Calculated properties

| Crystal | Symmetry | Case | Theory | Remark | Result | observed |
|---|---|---|---|---|---|---|
| ordered Ta0.5Nb0.5P | Pmm2, No. 25 | uniaxial strain ∥ [010]: -0.8% | DFT (PBE) | - | calculated band gap 0.00 eV | - |
| PtCuNi intermetallic | F-43m, No. 216 | - | DFT (PBEsol) | - | calculated band gap 0.00 eV | - |
| orthorhombic nickel monogermanide | Pnma, No. 62 | [100]–[010] shear strain: +4.5% | DFT (PBE) | - | calculated band gap 0.00 eV | - |
| rutile VO2 | P42/mnm | - | DFT (PBEsol) | - | volume 9.6 Å³/atom | volume 9.77 Å³/atom (diffraction) |
| beta-cristobalite-type GeO2 | I-42d | - | B3LYP | - | calculated band gap 5.63 eV | GeO2 (rutile, P42/mnm): band gap 4.6 eV (single crystal, spectroscopic ellipsometry) |
| strontium tin niobium oxide Sr2SnNbO6 | P4/mmm, No. 123 | - | DFT (r2SCAN) | - | density 5.976 g/cm³; mean distance to the nearest neighbour 2.195 Å; lattice constant a 4.052 Å; lattice constant c 8.173 Å; mean distance from the Sn site to its 6 nearest neighbours 2.035 Å | - |
| potassium sodium chloride KNa2Cl3 | Immm, No. 71 | uniaxial strain ∥ [100]: +3% | AM05 | - | calculated band gap 4.92 eV | - |
| HfGeSi2O8 | P3m1, No. 156 | - | BLYP | - | calculated smallest direct gap 4.095 eV | - |
| hexagonal cadmium(II) telluride | - | - | Stillinger-Weber (force field) | - | volume 34.0 Å³/atom | CdTe (F-43m): volume 34.01 Å³/atom (diffraction) |
| Ru3Pd2Ge2Si3 | Cmmm, No. 65 | - | DFT (PBE) | doubtful | density of states within about 0.2 eV of the Fermi level 0.313 states/eV per atom | - |
| In2AsSb | P-4m2 | at 1.5 GPa | DFT (PBE) | - | calculated band gap 0.00 eV | InAs0.50Sb0.50 (alloy, zinc blende, F-43m): band gap 0.11 eV (film, 5 K, magneto-infrared transmission) |
| B5AlN3Sb3 | Pm, No. 6 | - | DFT (r2SCAN) | doubtful: it includes the strain energy of another functional's geometry | formation energy 0.21 eV/atom | - |
| wurtzite AlN | P63mc | - | rSCAN | - | formation energy -1.64 eV/atom | formation enthalpy -318 kJ/mol (298.15 K) |
| SnPbSeTe | Pmn21, No. 31 | - | DFT (LDA) | - | volume 28.9 Å³/atom | - |
| cubic perovskite lead metastannate | - | - | DFT (LDA) | - | lowest optical phonon at the zone centre (negative if imaginary) -128.4 cm⁻¹ | - |
| ordered Sc0.5In0.5N | Pmmm, No. 47 | - | PET-MAD-S 1.6 (machine-learned potential) | - | shear modulus (Hill average) 123.3 GPa; Young's modulus (Hill average) 306.7 GPa; highest zone-centre vibration of the computed cell 626.3 cm⁻¹; energy relative to the Pmm2 order -11.28 meV/atom; Poisson's ratio (Hill average) 0.243; longitudinal speed of sound in a polycrystal 7.455 km/s | - |